Simulation summary

1. Co<sub>5</sub>Ag<sub>6</sub>Cu intermetallic [P3m1, #156]: MACE-MPA-0 (machine-learned potential) formation energy from the elements 0.28 eV atom⁻¹
2. CdCu<sub>3</sub>O<sub>4</sub> (cadmium copper oxide) [Pm, #6]: GGA-PBEsol average distance from the Cu site to its 4 nearest neighbors 1.945 Å
3. rocksalt silver chloride, biaxially strained by +2% in the (001) plane: PBE+D3(BJ) volume per atom 21.3 A^3/atom [lab value: unstrained AgCl (Fm-3m): volume 21.33 Å³/atom (diffraction)]
4. MoCoNiSi<sub>3</sub> (molybdenum cobalt nickel silicide) [R3m, #160]: PET-OMAD-S (machine-learned potential) volume per atom 13.3 A^3/atom